First-principles data

- ZnIrF6 in P-31c: HISS magnetization M 0.12 Bohr magnetons per atom
- C3H3BrO2 in Cmc21, at 4 GPa: r²SCAN+D3(BJ) mean atomic volume 9.9 Å³/atom; vs measured: C3H3BrO2 (Cmc21) at ambient pressure: volume = 12.60 Å³/atom (291 K, diffraction)
- AlGaPSb in Pm: HSE06 computed smallest direct gap 0.660 eV
- α-TiAu, +1.6% uniaxial strain parallel to [001]: HSE06 DOS within ~0.2 eV of E_F 0.380 states/eV per atom, average v_F 5.946 10⁵ m/s